First-principles data

B3Al2Sb5 in I-4m2 (+1% biaxial strain in the (001) plane) was studied in r2SCAN0, where its theoretical Eg^dir equals 1.396 eV.
Mo3SnSe8 in Pmm2, No. 25 was studied in PET-MAD-S 1.6 (machine-learned potential) (remark: doubtful: it includes the strain energy of another functional's geometry), where its E_f equals -0.46 eV/atom.
Within PET-OMat-S (machine-learned potential), CrGa4 in Immm, No. 71 (remark: not the ground state) is found to have a mean atomic volume of 18.2 Å³ per atom.
Within PBEsol, ordered Hf0.5Zr0.5Sn0.5Ge0.5O4 in Pm, No. 6 is found to have a mean atomic volume of 11.7 Å³ per atom.
1T-TaSe2 in P-3m1 (-4.5% biaxial strain in the (0001) plane) was studied in LDA, where its wavenumber of the lowest-lying optical phonon at the Brillouin zone centre (negative if imaginary) equals 159.2 cm⁻¹.
Within PBE, K5AuPSb in P63mc, No. 186 is found to have an electron effective mass of 0.26 mₑ.
Within PBEsol, PtCuSn2 in P-3m1, No. 164 (-0.8% biaxial strain in the (0001) plane) is found to have a mean atomic volume of 19.1 Å³ per atom.
paraelectric LiNbO3 in R-3c, No. 167 (+1% biaxial strain in the (11-20) plane) was studied in PBE, where its mean atomic volume equals 11.0 Å³ per atom. In experiments on unstrained LiNbO3 (R-3c), the volume is 10.29 Å³/atom (diffraction).
KAgIn2Te4 in I-4 was studied in PBE, where its mean atomic volume equals 39.9 Å³ per atom.
BaHgO2 in R-3m, No. 166 (+0.8% uniaxial strain along [1-100]) was studied in HSE06@PBE, where its theoretical energy band gap equals 3.82 eV.
PbZn2PSb in P4mm (at 1 GPa) was studied in LDA, where its mean atomic volume equals 23.1 Å³ per atom.
Within HSE06@PBE, Cd4Te3Se in P-43m (+1.5% biaxial strain in the (111) plane) is found to have a theoretical Eg^dir of 1.268 eV.
Fe3Ge in Pm-3m, No. 221 (on the lattice of Fe3Si) was studied in PBE, where its mean nearest-neighbour distance equals 2.529 Å and its Ge-site bond length averaged over the 12 nearest neighbours equals 2.529 Å.
Within r2SCAN+rVV10, LaAlO3 in Imma, No. 74 is found to have an electron effective mass of 0.63 mₑ.
Li2SrSnS4 in I-42m, No. 121 (at 2 GPa) was studied in optB88-vdW, where its hole effective mass (harmonic mean over directions) equals 0.799 mₑ.
low-temperature Li3AsO4 (+1.2% uniaxial strain along [001]) was studied in optB88-vdW, where its electron effective mass equals 0.62 mₑ.
ordered Sc0.5In0.25Al0.25N in P4/mmm, No. 123 (on the lattice of Sc2GaAlN4) was studied in PBE, where its theoretical Eg^dir equals 0.806 eV.
Within HSE06, zinc-blende GaN in F-43m is found to have a theoretical energy band gap of 2.77 eV. As measured, it has a band gap of 3.28 eV (zincblende).
Within PBEsol, 2H-SiC in P63mc (-1.5% uniaxial strain along [11-20]) is found to have a hole effective mass (harmonic mean over directions) of 0.695 mₑ, a strain-induced change in total energy of 3.578 meV/atom and a uniaxial tensile stress (negative in compression) of -7.399 GPa. Experimentally, unstrained SiC (6H, P63mc) has a hole mass of 1 m_e (single overall value).
Within SevenNet-l3i5 (machine-learned potential), TaMo in Pm-3m, No. 221 is found to have a mean atomic volume of 16.9 Å³ per atom.
Within MACE-MPA-0 (machine-learned potential), RhCo in Fd-3m is found to have a shear modulus (VRH average) of 119.8 GPa, a VRH Young's modulus of 304.9 GPa, a highest Γ-point phonon frequency of the simulation cell of 249.3 cm⁻¹, an energy difference ΔE with respect to the R-3m ordered configuration of -0.226 meV/atom, a VRH Poisson's ratio of 0.273 and a polycrystalline longitudinal elastic wave velocity vl of 6.091 km s⁻¹.
Within MACE-MPA-0 (machine-learned potential), Co2Ni3Si10 in R-3m (remark: without LO-TO splitting) is found to have a highest phonon wavenumber at q = 0 (without LO–TO splitting) of 355 cm⁻¹.
ordered SrZr0.5Ti0.5O3 in P4mm, No. 99 was studied in MACE-MPA-0 (machine-learned potential), where its E − E(Pmm2) equals 5.75 meV/atom.
Within r2SCAN+rVV10, CsCl-type MnHg in Pm-3m (+3% biaxial strain in the (111) plane) is found to have a magnetic moment per atom of 0.00 Bohr magnetons per atom.
In6P5As in C222, No. 21 was studied in PBEsol, where its hole effective mass (harmonic mean over directions) equals 0.082 mₑ.
Within LDA, CdB4Si in Pmmm, No. 47 (remark: doubtful: it includes the strain energy of another functional's geometry) is found to have an E_f of 0.55 eV/atom.
A sheet of GeSe2 was studied in PBE+SOC, where its electron affinity (EA) equals 4.36 eV.
Within PBEsol, CdInAlO4 in R3m, No. 160 (+1.5% biaxial strain in the (0001) plane) (remark: without LO-TO splitting) is found to have a highest phonon wavenumber at q = 0 (without LO–TO splitting) of 681 cm⁻¹.
Within r2SCAN+rVV10, SnGe2Sb2Se6 in R3m, No. 160 is found to have an E_f of -0.24 eV/atom.
CsCl-type CsBr in Pm-3m, No. 221 was studied in r2SCAN, where its mass density equals 4.367 g/cc, its mean nearest-neighbour distance equals 3.746 Å, its unit-cell parameter a equals 4.325 Å and its Br-site bond length averaged over the 8 nearest neighbours equals 3.746 Å. Measurements on it find a density of 4.44 g/cm³ (Tl-activated scintillator) and a = 4.286 Å (CsCl type, 298 K).
WZ InP was studied in PBE, where its elastic-constant Debye temperature TD equals 289.3 K. In experiments on InP (F-43m), the Debye temperature is 321 K.
Within PBE+rVV10L, delta′-NbN in P63/mmc, No. 194 is found to have a mean atomic volume of 10.6 Å³ per atom. As measured, it has a volume of 10.55 Å³/atom (diffraction).